First-principles data

compound; symmetry; case; measured; theory; remark; result
Mg2ZnHgSe4; Cm; +2% uniaxial strain along [100], other dimensions held; -; r²SCAN; -; computed smallest direct gap 1.397 eV
CaPb2Te3; Immm; -; -; GLLB-SC; -; hole mass (harmonic mean over directions) 0.205 m_e
Hf3NbO8; Cmmm; -; -; r²SCAN; doubtful: a missing or small moment may come from starting with too little spin, or none; computed band gap 0.00 eV
RbYIn2Br6; R3; +1.6% biaxial (10-10) strain at constant perpendicular cell length; -; revPBE0; -; computed band gap 4.97 eV
ordered WS1.5Te0.5; -; ultrathin sheet; -; evGW0@r2SCAN; -; computed smallest direct gap 2.605 eV
Pb2Se3; R-3c; biaxial ε∥ = +1%, (0001) plane; -; GFN1-xTB (tight binding); -; volume 27.7 Å³/atom
MoSn2S2Se4; P3m1; -; -; r2SCAN+rVV10; -; "lattice constant a 3.639 Å; lattice constant c 18.27 Å; density 5.655 g/cm³; mean distance to the nearest neighbour 2.599 Å; shortest distance from Sn to its first shell of neighbours 2.572 Å; longest distance from Sn to its first shell of neighbours 2.662 Å"
HfMo5; Cmmm; -; -; r²SCAN; -; volume 16.3 Å³/atom
Hg2Zn2STe3; R3m; -; -; PBEsol; -; volume 28.8 Å³/atom
ordered Sr2AlGeAs0.5P0.5; Pm; -; -; PBEsol; -; "onset of strong absorption (10 per μm) 0.977 eV; reflectance at 589 nm 46.63 %; refractive index at 589 nm 3.946; refractive index at 193 nm 1.153; extinction coefficient at 193 nm 1.864"
Zr5Al2C3; R-3m; -; -; PBEsol; -; volume 16.2 Å³/atom
Heusler Co2MnGa; -; under uniaxial strain of -2.4% in the [110] direction, other dimensions fixed; -; PBEsol+DMFT; -; "largest lasting moment of a d shell in the paramagnet 3.164 μB; largest instantaneous moment of a d shell 3.400 μB"
Li2Ga2O3Te; C2; -; -; vdW-DF3-opt2; -; computed smallest direct gap 1.866 eV
Ta3CrAl2C2; P3m1; -; -; PBEsol; -; density of states within about 0.2 eV of the Fermi level 0.404 states/eV per atom
Rh6CoPt; Cmmm; -; -; HSE03; -; net magnetic moment 0.57 μB/atom
K2MgCl2I2; I4/mmm; P = 1.5 GPa; -; HSE06; -; volume 30.4 Å³/atom
ordered Sr0.5Ca0.5SnO3; P4/mmm; -; -; HSE06; -; formation energy -2.23 eV/atom
r-TiAl2; -; biaxial ε∥ = +1.5%, (001) plane; -; r²SCAN; -; strain normal to the (001) plane -0.867 %
ZrFe4Al8; I4/mmm; P = 5 GPa; -; r²SCAN; -; bulk modulus 153 GPa
Pd3Te8; R-3; -; -; AM05; -; computed band gap 0.00 eV
C4H6Cl10Ge4; P-1; +1% uniaxial strain parallel to [010]; -; HISS; -; computed band gap 5.97 eV
Pt10PbSi; Pmmm; -; -; r²SCAN; -; formation energy -0.12 eV/atom
CaAg6Ge2; P4/mmm; -; -; HSE12s; -; volume 19.6 Å³/atom
Ge7C; Pm; -; -; optB88-vdW; doubtful: it includes the strain energy of another functional's geometry; formation energy 0.33 eV/atom
TaIr3Mg2; P4/mmm; P = 5 GPa; -; PET-MAD-S 1.6 (machine-learned potential); -; "shear modulus (Hill average) 48.60 GPa; Young's modulus (Hill average) 133.3 GPa; elastic constant C11 200.6 GPa; elastic constant C12 196.2 GPa; elastic constant C13 118.1 GPa; elastic constant C33 289.4 GPa"
CaPbC2O6; R-3; -; -; PBE0-1/3; -; computed band gap 7.13 eV
C16H30Si2; P-1; P = 1 GPa; C16H30Si2 (P-1): a = 6.363, b = 8.963, c = 9.157 Å (single crystal, 178 K, single-crystal X-ray diffraction, on the paper's own axes); r2SCAN+D3(BJ); doubtful: two programs disagree under rVV10; "lattice constant b 8.522 Å; change in volume -8.500 %"
Xe; Fmmm; -; Xe (solid, Fm-3m): refractive index = 1.443 (at 546.1 nm, solid at the triple point); HSE06+D3; -; "onset of strong absorption (10 per μm) 7.986 eV; reflectance at 589 nm 2.946 %; refractive index at 589 nm 1.414; extinction coefficient at 589 nm 0.000; refractive index at 193 nm 1.572; extinction coefficient at 193 nm 0.000"
Lu3RhO; R-3c; -; -; MS1; -; computed band gap 0.00 eV
InCuSc2O4; P-6m2; -; -; PBEsol; -; volume 13.4 Å³/atom
CaCuBi; P4/nmm; -; -; HSE06; -; density of states within about 0.2 eV of the Fermi level 0.048 states/eV per atom
FeCoB2; Amm2; biaxial ε∥ = +1%, (100) plane; -; optB86b-vdW; -; "density of states within about 0.2 eV of the Fermi level 0.657 states/eV per atom; mean Fermi velocity 2.059 10⁵ m/s; spin polarisation near the Fermi level -30.14 %; largest spin moment on one atom 0.905 μB"